Calculated properties

cubic Au [Fm-3m, no. 225], (311) surface, 6.2 Å slab | DFT-PBEsol | E_vac − E_F 5.2 eV [experiment: Au (Fm-3m): work function = 5.1 eV (approximate value)]
rhombohedral Al₂CS [R3m, no. 160] | DFT-PBEsol | electron effective mass 0.32 m_e
Ti₂Mo₃, (100)-oriented film, ~13 Å thick ({211} of the parent cubic lattice) | DFT-PBEsol | calculated E_g 0.0 eV
rutile-type ZrO₂, (100) surface, 9.8 Å slab | DFT-PBEsol | E_vac − E_CBM 3.7 eV [experiment: ZrO2 (phase not stated): electron affinity = 2.4 eV]
Heusler FeCo2In [Fm-3m], (110) surface, 6.2 Å film | PW91 | electronic DOS in a window of about ±0.2 eV centered on the Fermi energy 0.954 states/eV per atom | spin polarization near E_F -57.96 % | maximum site-projected spin moment 2.860 Bohr magnetons
VInB2O6 [R-3] | LDA+U | magnetization M 0.2 Bohr magnetons per atom
triclinic Mg₄SnGeSi₂N₈ [P1, no. 1], neutral vacant Mg site (Va_Mg) (site 2 of 4), 32 atoms per supercell | r²SCAN+rVV10 | total spin magnetic moment of the cell 2 Bohr magnetons | maximum site-projected spin moment 0.386 Bohr magnetons
AlAs [I-4m2] | DFT-PBEsol | volume 23 Å3/atom [experiment: AlAs (F-43m): volume = 22.67 Å³/atom (diffraction)]